First-principles data

When SnSSe (alloy, P-3m1) is measured, the band gap is 1.59 eV (nanostructure, diffuse reflectance). We ran LDA (VWN) on trigonal SnSSe in P3m1 (P3m1-ordered, unlike-pair fraction 40%) and found that its calculated electronic band gap is 0.31 eV.
We ran revPBE on tetragonal Ag$_{3}$Li$_{2}$ in I4/mmm (biaxial ε$_{∥}$ = +2.4%, (001) plane) and found that its calculated electronic band gap is 0.00 eV.
In experiments on PbHfO3 (perovskite, Pbam), the band gap is 3.4 eV (optical measurement). We ran LDA on cubic perovskite lead hafnium oxide and found that its calculated electronic band gap is 2.38 eV.
When monoclinic Ni$_{2}$Pt$_{2}$SiGe$_{3}$ in Pm (biaxial ε$_{∥}$ = +1.5%, (010) plane) is calculated with GGA-PBEsol, the calculated electronic band gap is 0.00 eV.